Calculated properties

Experimentally, SrPd3O4 (Pm-3n) has a band gap of 0.22 eV (cubic NaPt3O4-type, ceramic, transport measurements). HSE gives cubic strontium palladium oxide SrPd₃O₄ (Pm3̄n) a computed band gap of 0.31 eV.
GGA-PBEsol predicts that trigonal silver titanium oxide Ag₂Ti₄O₉ (P3̄c1) has a net magnetic moment of 0.00 μB/atom.
r²SCAN predicts that hydroxylherderite (CaBe(PO₄)(OH)) has a volume of 10.0 Å³/atom.
r²SCAN gives triclinic Gd₁₆NbSi₇O₄₀ (P1) a formation energy of -3.53 eV/atom.
r²SCAN predicts that the ThCr2Si2-type BaPd₂As₂ (112) surface (I4/mmm) has a surface energy of 0.57 J/m2.
HSE gives tetragonal CsCuP₂S₆ (I4/mcm) a computed least direct gap of 2.41 eV and a computed band gap with spin-orbit coupling of 2.36 eV.
r²SCAN gives monoclinic Ba₄GeO₃ (P2₁/m) a volume of 24.3 Å³/atom.
r2SCAN+U predicts that NaCaMnV2(PO4)3 (C2/c) has a shear modulus of 49 GPa and a Young's modulus of 128 GPa.
r²SCAN gives hexagonal Hf₂N₂Te (P6₃/mmc) a volume of 17.0 Å³/atom.
r2SCAN+rVV10 gives LiTiIrSn (F-43m) a bulk modulus of 160 GPa.
r2SCANh predicts that cubic RbCd₂₆S₂₆F (Fm3̄m) has a computed band gap of 1.58 eV.
r2SCAN+rVV10 predicts that a neutral Ge vacancy in BiGeTe3 (R-3) (Ge-rich) has a formation energy of 1.49 eV.